orthorhombic CoCuAl$_2$ (Cmme, no. 67)
functional: r²SCAN
atomic volume: 12 A^3/atom

Ag2Al2STe3 (Pc), P1 order with 42% unlike pairs
functional: r²SCAN
E$_{form}$: -0.5 eV per atom

Ag2SbGaTe4 (Ama2)
functional: PBEsol
energy difference ΔE with respect to the Fmm2 ordered configuration: 20.13 meV atom⁻¹

α-krypton(II) fluoride, under 2 GPa pressure
functional: HSE06+D3
atomic volume: 17 A^3/atom

kyanite (Al$_2$SiO$_5$), biaxial ε$_∥$ = -1%, (001) plane
functional: PET-MAD-S 1.6 (machine-learned potential)
atomic volume: 9 A^3/atom
expt.: unstrained Al2SiO5 (P-1): volume = 9.19 Å³/atom (diffraction)

tetragonal ordered Al$_{0.5}$Ga$_{0.5}$Te (P4/nmm, no. 129), biaxial ε$_∥$ = -0.5%, (001) plane
functional: PET-OMat-S (machine-learned potential)
atomic volume: 26 A^3/atom

brannerite-type zinc metavanadate (C2/m, no. 12)
functional: B3LYP
calculated E$_{gap}$: 3.8 eV
expt.: band gap = 2.09 eV (powder, diffuse reflectance)

tetragonal Fe$_6$CoGe (P4/mmm, no. 123)
functional: v2-sregTM
magnetic moment: 2.0 μB/atom